HSE06@PBE run on In3GaSe2S2 in P3m1, -3% biaxial strain parallel to (0001) finished: calculated direct band gap = 1.909 eV
GGA-PBEsol run on InCu3O2 in R-3m (remark: doubtful) finished: ΔE_f = -0.4 eV per atom
GGA-PBE run on LaScAl2O6 in P-3m1, on the lattice of LaYAl2O6 finished: average nearest-neighbor distance ⟨d_NN⟩ = 1.971 Å, avg. NN distance at the Sc site (6 neighbors) = 2.258 Å
GGA-PBEsol run on Al5C3P in P63mc finished: mass per unit volume = 2.831 g/cm3, average nearest-neighbor distance ⟨d_NN⟩ = 2.039 Å, unit cell dimension a = 3.421 Å, lattice constant c = 23.38 Å, avg. NN distance at the P site (4 neighbors) = 2.283 Å
GGA-PBE run on TaNb2Co8Ni in Pmm2 finished: ΔE_f = -0.2 eV per atom
PBEsol+D3(BJ) run on Cs2PbSnI6 in P4/m finished: calculated direct band gap = 0.738 eV; vs expt.: Cs2PbSnI6 (alloy, Pnma): band gap 1.35 eV (film, optical absorption onset)
GGA-PBE run on WRu2 in Fd-3m finished: ΔE_f = 0.3 eV per atom
GGA-PBEsol run on Ag3As in Pmm2 finished: calculated VBM–CBM gap = 0.0 eV
GGA-PBEsol run on TaMoN2 in C2/m (remark: doubtful: it includes the strain energy of another functional's geometry) finished: ΔE_f = -0.9 eV per atom
rVV10 run on orthorhombic FeSe in Cmme, -1.5% biaxial strain parallel to (001) finished: longest Fe–neighbour distance in the first coordination sphere = 2.606 Å, out-of-plane strain normal to (001) = 1.327 %
AM05 run on wurtzite GaP (remark: doubtful: it includes the strain energy of another functional's geometry) finished: total energy with respect to the R-3m structure = -118.8 meV/atom
AM05 run on CuTa in Cmcm (remark: doubtful) finished: mean Fermi velocity ⟨v_F⟩ = 3.431 10⁵ m/s
r²SCAN run on Sr2TiNbO6 in P4/mmm, (001) biaxial strain, ε_∥ = +3%, ε_⊥ = 0 finished: average nearest-neighbor distance ⟨d_NN⟩ = 2.184 Å, minimum first-shell coordination distance d_min of O = 1.992 Å, longest O–neighbour distance in the first coordination sphere = 2.050 Å
GGA-PBE run on Cd4ZnO5 in I4/mmm (remark: without LO-TO splitting) finished: ω_max(Γ) = 515 cm^-1
r2SCAN+rVV10 run on Hf2NbCr2N5 in R3m, -3% biaxial strain in the (0001) plane finished: net magnetic moment μ = 0.5 μ_B/atom
GGA-PBE run on MgCdSSe in Pmm2, -3% biaxial strain in the (001) plane, other dimensions held finished: calculated direct band gap = 1.849 eV
GGA-PBEsol run on TaNbAl6 in C2/m, 50% unlike-species pairs, C2/m ordering finished: density of states within about 0.4 eV of the Fermi energy = 0.165 states/eV per atom
GGA-PBEsol run on ferroelectric LiTaO3 in R3c, +1.6% uniaxial strain along [0001], other dimensions held finished: average nearest-neighbor distance ⟨d_NN⟩ = 1.944 Å, minimum first-shell coordination distance d_min of Li = 2.059 Å, longest Li–neighbour distance in the first coordination sphere = 2.284 Å
r²SCAN run on In2GaN2As in Imm2 finished: ΔE_f = -0.2 eV per atom
GGA-PBE run on CoNi2Si6 in I4/mmm, +0.5% biaxial strain parallel to (110) finished: out-of-plane strain normal to (110) = -0.559 %
rev-vdW-DF2 run on PtPdSe4 in P21/c, +0.5% biaxial strain parallel to (001) finished: longest Se–neighbour distance in the first coordination sphere = 2.477 Å, out-of-plane strain normal to (001) = -0.195 %
GGA-PBE run on MgCd3S3Se in R3m, on the lattice of MgZn3S3Se finished: directionally averaged hole effective mass (harmonic mean) = 0.389 mₑ
LAK run on TaNb2N3 in C2/m, at p = 5 GPa finished: calculated VBM–CBM gap = 0.0 eV
GLLB-SC run on MgGeO2 in P4mm finished: directionally averaged hole effective mass (harmonic mean) = 1.700 mₑ
SCAN run on Ge5C3 in P-43m (remark: without LO-TO splitting) finished: ω_max(Γ) = 611 cm^-1
EAM (force field) run on Fe9PtNi2 in P4/mmm (remark: doubtful: it relaxed to a cell whose proportions differ from the given one's by over 8%) finished: lowest q = 0 optical phonon frequency ν_opt (minus sign if imaginary) = 97.40 cm^-1
GGA-PBE run on TlIn in Fd-3m finished: density of states within about 0.4 eV of the Fermi energy = 0.538 states/eV per atom, energy relative to the ordered R-3m structure = 0.106 meV/atom
rSCAN run on TiCoSi in Pnma finished: density of states within about 0.4 eV of the Fermi energy = 0.749 states/eV per atom
GGA-PBEsol run on LaBiTi2O6 in R32, at p = 7.5 GPa finished: calculated VBM–CBM gap = 0.0 eV
PET-OMat-S+D3(BJ) (machine-learned potential) run on Hg7S5Se2 in R3m finished: C44 = 13.20 GPa
GGA-PBE run on PtAu in P-6m2 finished: mean Fermi velocity ⟨v_F⟩ = 7.122 10⁵ m/s
GGA-PBEsol run on NbP2 in P6/mmm finished: ΔE_f = 0.0 eV per atom